First-principles data

Experiment gives unstrained Na2S (Fm-3m) a volume of 23.39 Å³/atom (diffraction). According to LDA, antifluorite sodium monosulfide ((001) in-plane biaxial strain of +0.8%) has an atomic volume of 22.0 Å^3/atom.
According to PBE+U, orthorhombic KPdNiF5 in Imma, #74 has an atomic volume of 15.2 Å^3/atom.
According to PBEsol, orthorhombic TiV2NbO8 in Cmmm, #65 has an atomic volume of 10.4 Å^3/atom.
Experiment gives AuCu (P4/mmm) a volume of 14.39 Å³/atom (diffraction). At the EAM (force field) level, L10 AuCu in P4/mmm shows an atomic volume of 14.1 Å^3/atom.